Calculated properties

HSE06 run on cubic GaSb, point defect Ta_Ga, 3.7% Ta substitution (remark: doubtful: the k-mesh, or the interpolation on it, may be too coarse) finished: calculated maximum gap around the Fermi energy = 0.690 eV, calculated highest occupied to lowest unoccupied eigenvalue gap = 0.690 eV [measured: undoped GaSb (zincblende, F-43m): band gap 0.75 eV (300 K)]
rVV10 run on SnC₂N₂S₂ (space group #2), point defect Cl_S (site 1 of 2), 1 of 8 replaced finished: calculated maximum gap around the Fermi energy = 1.719 eV, calculated highest occupied to lowest unoccupied eigenvalue gap = 0.648 eV [measured: undoped SnC2N2S2 (P-1): optical gap 3.37 eV (powder, diffuse reflectance)]
GAM run on AlN (space group Fm-3m) finished: calculated maximum gap around the Fermi energy = 4.524 eV, calculated highest occupied to lowest unoccupied eigenvalue gap = 4.524 eV [measured: AlN (2H, P63mc): band gap 6.2 eV (direct)]
PBEsol run on CaB2SnO6 (space group R-3), neutral Ca vacancy, 40-atom cell finished: calculated maximum gap around the Fermi energy = 3.798 eV, calculated highest occupied to lowest unoccupied eigenvalue gap = 0.000 eV